First-principles data

Task: estimate the r2SCAN+rVV10 result for La2GeI2 (P-3m1) (remark: without LO-TO splitting).
Answer: highest phonon wavenumber at q = 0 (without LO–TO splitting) 181 cm^-1

Q: What does r2SCAN meta-GGA give for Zr₃La₂O₉ (P-1) (remark: without LO-TO splitting)?
A: The highest phonon wavenumber at q = 0 (without LO–TO splitting) is 742 cm^-1.

Task: estimate the r2SCAN+rVV10 result for ZnICl (P3₁) (remark: without LO-TO splitting).
Answer: highest phonon wavenumber at q = 0 (without LO–TO splitting) 285 cm^-1

Task: estimate the r2SCAN meta-GGA result for InLuF₆ (R-3) (remark: without LO-TO splitting).
Answer: highest phonon wavenumber at q = 0 (without LO–TO splitting) 611 cm^-1

Q: What does r2SCAN meta-GGA give for BiYF₆ (Amm2) (remark: without LO-TO splitting)?
A: The highest phonon wavenumber at q = 0 (without LO–TO splitting) is 453 cm^-1.

Q: What does r2SCAN meta-GGA give for Mg5ScAl7Si5N18 (P1) (remark: without LO-TO splitting)?
A: The highest phonon wavenumber at q = 0 (without LO–TO splitting) is 1004 cm^-1.

Task: estimate the r2SCAN meta-GGA result for delafossite copper scandium oxide (R-3m) (remark: without LO-TO splitting).
Answer: highest phonon wavenumber at q = 0 (without LO–TO splitting) 700 cm^-1

Q: What does r2SCAN meta-GGA give for SrBrO2(ClO2) (Cm) (remark: without LO-TO splitting)?
A: The highest phonon wavenumber at q = 0 (without LO–TO splitting) is 810 cm^-1.

Q: What does r2SCAN+rVV10 give for HfTl₂Se₃ (P2₁/m) (remark: without LO-TO splitting)?
A: The highest phonon wavenumber at q = 0 (without LO–TO splitting) is 200 cm^-1.

Task: estimate the r2SCAN+rVV10 result for Zn₂Li₃NaCl₈ (R-3m) (remark: without LO-TO splitting).
Answer: highest phonon wavenumber at q = 0 (without LO–TO splitting) 341 cm^-1

Q: What does r2SCAN+rVV10 give for TlIn5S8 (C2/m) (remark: without LO-TO splitting)?
A: The highest phonon wavenumber at q = 0 (without LO–TO splitting) is 361 cm^-1.

Q: What does HSE06 hybrid DFT give for BiSrO₂Cl (Cmcm) (remark: without LO-TO splitting)?
A: The highest phonon wavenumber at q = 0 (without LO–TO splitting) is 585 cm^-1.

Q: What does r2SCAN+rVV10 give for Ti₃K₅O₆F₅ (P2₁) (remark: without LO-TO splitting)?
A: The highest phonon wavenumber at q = 0 (without LO–TO splitting) is 684 cm^-1.

Task: estimate the r2SCAN+D4 result for As₂Te₃O₁₁ (P-1) (remark: without LO-TO splitting).
Answer: highest phonon wavenumber at q = 0 (without LO–TO splitting) 865 cm^-1

Task: estimate the r2SCAN meta-GGA result for Nb₃TaO₁₀ (P1) (remark: without LO-TO splitting).
Answer: highest phonon wavenumber at q = 0 (without LO–TO splitting) 942 cm^-1

Q: What does r2SCAN+rVV10 give for Al₂Te₅ (C2/m) (remark: without LO-TO splitting)?
A: The highest phonon wavenumber at q = 0 (without LO–TO splitting) is 380 cm^-1.

Task: estimate the r2SCAN+rVV10 result for Pb₂CaCl₆ (P-62m) (remark: without LO-TO splitting).
Answer: highest phonon wavenumber at q = 0 (without LO–TO splitting) 255 cm^-1

Q: What does r2SCAN meta-GGA give for Na₅HP₂O₈ (Cm) (remark: without LO-TO splitting)?
A: The highest phonon wavenumber at q = 0 (without LO–TO splitting) is 3434 cm^-1.

Q: What does r2SCAN+rVV10 give for NH4CdCl3-type strontium hafnium selenide (remark: without LO-TO splitting)?
A: The highest phonon wavenumber at q = 0 (without LO–TO splitting) is 235 cm^-1.

Q: What does HSE06 hybrid DFT give for rubidium iodate (RbIO₃) (R3m) (remark: without LO-TO splitting)?
A: The highest phonon wavenumber at q = 0 (without LO–TO splitting) is 793 cm^-1.

Q: What does r2SCAN meta-GGA give for Na₃BN₂ (I4/mmm) (remark: without LO-TO splitting)?
A: The highest phonon wavenumber at q = 0 (without LO–TO splitting) is 1705 cm^-1.

Task: estimate the r2SCAN+rVV10 result for cadmium indium telluride (CdIn₂Te₄) (I-42m) (remark: without LO-TO splitting).
Answer: highest phonon wavenumber at q = 0 (without LO–TO splitting) 180 cm^-1
In the lab, it shows a highest zone-centre phonon of 169 cm⁻¹ (infrared reflectivity).

Q: What does r2SCAN+rVV10 give for bismuth bromide (BiBr₃) (C2/m) (remark: without LO-TO splitting)?
A: The highest phonon wavenumber at q = 0 (without LO–TO splitting) is 168 cm^-1.

Task: estimate the r2SCAN+rVV10 result for AuSc2GeTe5 (P2/m) (remark: without LO-TO splitting).
Answer: highest phonon wavenumber at q = 0 (without LO–TO splitting) 253 cm^-1